DFT results

| Crystal | Symmetry | Case | experiment | Method | Remark | Result |
|---|---|---|---|---|---|---|
| GaNiTa | F-43m | - | - | r2SCAN | - | hole mass (harmonic mean over directions) 0.231 m_e |
| RbLi2PSe3S | Cm | - | - | r2SCAN | - | volume 25.1 Å³ per atom |
| InSeS | P21/c | - | - | r2SCAN | - | lowest optical phonon at the zone centre (negative if imaginary) 44.64 cm⁻¹; mean electronic relative permittivity 7.127; long-wavelength refractive index (mean over directions) 2.670 |
| LaAu4Pd | F-43m | - | - | vdW-DF2 | - | density of states within about 0.2 eV of the Fermi level 0.573 states/eV per atom |
| SnH4 | C2/c | at a pressure of 2 GPa | - | PET-OMat-S+D3(BJ) (machine-learned potential) | - | volume 11.6 Å³ per atom |
| CsCl-type CsI | - | - | highest zone-centre phonon 63.7 cm⁻¹ (give or take 1.7) | r2SCAN | without LO-TO splitting | top optical phonon 58 cm⁻¹ |
| CoMnRhTi3 | I4/mmm | - | - | MACE-MPA-0 (machine-learned potential) | - | shear modulus (Hill average) 64.72 GPa; Young's modulus (Hill average) 172.1 GPa; highest zone-centre vibration of the computed cell 297.3 cm⁻¹; energy of mixing from Ti3RhCo2 and Ti3RhMn2 in the P4/mmm structure -22.97 meV/atom; Poisson's ratio (Hill average) 0.330; longitudinal speed of sound in a polycrystal 5.914 km/s |
| rhombohedral BaBiO3 | R-3 | -0.8% uniaxial strain along [0001] | unstrained BaBiO3 (R-3): volume 16.52 Å³/atom (diffraction) | optB88-vdW | - | volume 17.3 Å³ per atom |
| Sc2S2Te | P-3m1 | - | - | PBEsol | - | elastic Debye temperature 282.2 K |
| InNiPdSc | F-43m | - | - | LDA | - | volume 15.5 Å³ per atom |
| HfTa2C2Si | I4mm | lattice parameters set to Ta2NbC2Si values | - | PET-MAD-S 1.6 (machine-learned potential) | - | lowest optical phonon at the zone centre (negative if imaginary) 81.42 cm⁻¹ |
| Mo2WNb | Imm2 | - | - | LDA | - | density of states within about 0.2 eV of the Fermi level 0.477 states/eV per atom; mean Fermi velocity 7.282 10⁵ m/s |
| TiHf3C4 | Cmmm | - | - | PBEsol | - | bulk modulus 250 GPa |
| LiRbSO4 | F-43m | - | - | MACE-MPA-0 (machine-learned potential) | - | shear modulus (Hill average) 18.32 GPa; Young's modulus (Hill average) 48.39 GPa; elastic constant C11 58.27 GPa; elastic constant C12 38.40 GPa; elastic constant C44 27.56 GPa; Poisson's ratio (Hill average) 0.321 |
| Ga2Se2Te | Immm | - | - | HSE06 | - | lowest optical phonon at the zone centre (negative if imaginary) -127.1 cm⁻¹ |
| Al3AgZr2 | R-3m | - | - | LDA | - | density of states within about 0.2 eV of the Fermi level 0.863 states/eV per atom |
| WGaScO6 | P-31c | - | - | r2SCAN+D3(BJ)-ATM | - | energy of formation -2.60 eV per atom |
| Cd2SO | P-4m2 | - | - | WC | doubtful: it includes the strain energy of another functional's geometry | energy of mixing from CdS and CdO in the F-43m structure 53.65 meV/atom |
| Cu3VY2 | R-3m | - | - | HSE06 | - | density of states within about 0.2 eV of the Fermi level 0.403 states/eV per atom; spin polarisation near the Fermi level -39.99 %; largest spin moment on one atom 2.950 μB |
| CuPN2 | I-42d | - | - | PBEsol+U | - | mean electronic relative permittivity 5.961; long-wavelength refractive index (mean over directions) 2.442; birefringence (extraordinary less ordinary index) -0.019 |
| InLi5O4 | C2/m | - | - | MACE-MPA-0+D3(BJ) (machine-learned potential) | - | volume 10.7 Å³ per atom |
| CuCo2MnN | P4/mmm | - | - | PBEsol | - | net moment 0.84 μB per atom |
| Ca3BSbO3 | P63/mmc | - | - | LDA | - | volume 17.4 Å³ per atom |
| MgMnTeO6 | P312 | - | - | PBEsol | not the ground state | net moment 0.33 μB per atom |